MoSi2-type Zr2Pd, +1.5% shear strain between [110] and [001]; r2SCAN; lowest optical phonon at the zone centre (negative if imaginary) 113.7 cm⁻¹
KRbAgRhF6 (F-43m); OFR2 (remark: doubtful); hole mass (harmonic mean over directions) 6.050 m_e
rock-salt CaO, +2% biaxial strain in the (110) plane, other dimensions held; PBEsol; energy relative to the unstrained cell 8.561 meV/atom; mean in-plane stress, positive in tension 5.173 GPa
GaAl4P5 (I-4m2); GFN1-xTB (tight binding) (remark: without LO-TO splitting); highest zone-center phonon frequency 420 cm-1
SrCaMgPBi (Cmc21, No. 36); DD-r2SCANH; calculated band gap 1.6 eV
Au2SnSTe2 (P3m1, No. 156), on the lattice of In2SnSTe2; SG4; calculated band gap 0.0 eV
Rb2NaScCl6 (Fm-3m, No. 225); evGW0@r2SCAN; calculated smallest direct gap 8.136 eV; median energy of the optical transitions 14.60 eV
MgZnO2 (P63mc, No. 186), at 9 GPa; PET-MAD-S 1.6 (machine-learned potential); mean lattice thermal conductivity at 300 K 37.11 W/(m K); lattice thermal conductivity across the c axis at 300 K 43.37 W/(m K); lattice thermal conductivity along the c axis at 300 K 24.57 W/(m K); mean lattice thermal conductivity at 300 K with a single isotope of each element 40.92 W/(m K)
Ca2PbBr6 (C2/m, No. 12); DD-r2SCANH; calculated band gap 5.5 eV
LiHfIrSn (F-43m, No. 216); LDA; formation energy -0.8 eV/atom
AlIn3O4 (Amm2, No. 38); PBEsol+D3(BJ)-ATM; mean electron effective mass 0.20 m_e
Li4OI2 (I4/mmm, No. 139); r2SCAN (remark: doubtful); hole mass (harmonic mean over directions) 1.694 m_e
Al4As3Bi (Amm2, No. 38), on the lattice of Ga4As3Bi; PBEsol; lowest optical phonon at the zone centre (negative if imaginary) 34.82 cm⁻¹
InGa3As2Sb2 (Amm2, No. 38); HISS; calculated band gap 0.4 eV
Pb3Sn2Se5 (R-3m, No. 166); HSE06; density 7.301 g/cm³; mean distance to the nearest neighbour 3.047 Å; lattice constant a 4.320 Å; lattice constant c 52.94 Å; mean distance from the Se site to its 6 nearest neighbours 3.056 Å
Ga5Al3N7As (P3m1, No. 156); mBEEF (remark: doubtful: it includes the strain energy of another functional's geometry); formation energy -0.7 eV/atom
TiSnPtS6 (R3, No. 146), -2.4% biaxial strain in the (0001) plane; LDA; energy relative to the unstrained cell 9.953 meV/atom; mean in-plane stress, positive in tension -3.383 GPa
BaMg2CdGa (I4mm, No. 107); PBEsol; lowest optical phonon at the zone centre (negative if imaginary) 76.81 cm⁻¹; resistivity from phonons at 300 K (in the basal plane) 38.21 μΩ cm; resistivity from phonons at 300 K (along c) 23.09 μΩ cm; electron-phonon coupling constant λ 0.501; electrons' mean free path at 300 K 6.375 nm
Ir2Ni (Immm); PBEsol; bulk modulus 338 GPa
CoPd3 (P4/mmm, No. 123), -2% biaxial strain in the (001) plane; PBEsol; volume 13 Å³/atom
BaSrBiTaO6 (Cm, No. 8); MACE-MPA-0 (machine-learned potential) (remark: doubtful: the cell and its end members may not have kept one structure); energy of mixing from Ba2BiTaO6 and Sr2BiTaO6 in the C2/m structure 6.223 meV/atom
SiO2 (P6322, No. 182); SevenNet-l3i5 (machine-learned potential); volume 16 Å³/atom; vs measured: SiO2 (P3221): volume = 12.54 Å³/atom (diffraction)
AlB2-type ScB2 (P6/mmm); PBEsol (remark: without LO-TO splitting); highest zone-center phonon frequency 775 cm-1
LaGaAl (C2/m, No. 12); SG4; formation energy -0.6 eV/atom
alpha-GeTe (R3m), +0.75% shear strain between [0001] and [1-100]; HISS+SOC; calculated smallest direct gap 1.202 eV; energy relative to the unstrained cell 0.154 meV/atom; shear stress 0.239 GPa
ZrVSi (P4/nmm, No. 129), on the lattice of NbVSi; HSE12; calculated band gap 0.0 eV
TiVSi (P4/nmm, No. 129); r2SCAN; volume 14 Å³/atom
Rh2Co3Ni (C2/m); PBEsol; longitudinal speed of sound in a polycrystal 6.162 km/s; transverse speed of sound in a polycrystal 3.387 km/s; elastic Debye temperature 495.9 K
GaAl4N5 (I-4, No. 82); PBEsol; bulk modulus 198 GPa
Zn3AsClI2 (Pm, No. 6); PBEsol; formation energy -0.6 eV/atom
MgZnSe2 (R-3m, No. 166); ωB97X; calculated band gap 5.5 eV
PrIrPt (Imma, No. 74); SevenNet-l3i5 (machine-learned potential) (remark: without LO-TO splitting); highest zone-center phonon frequency 189 cm-1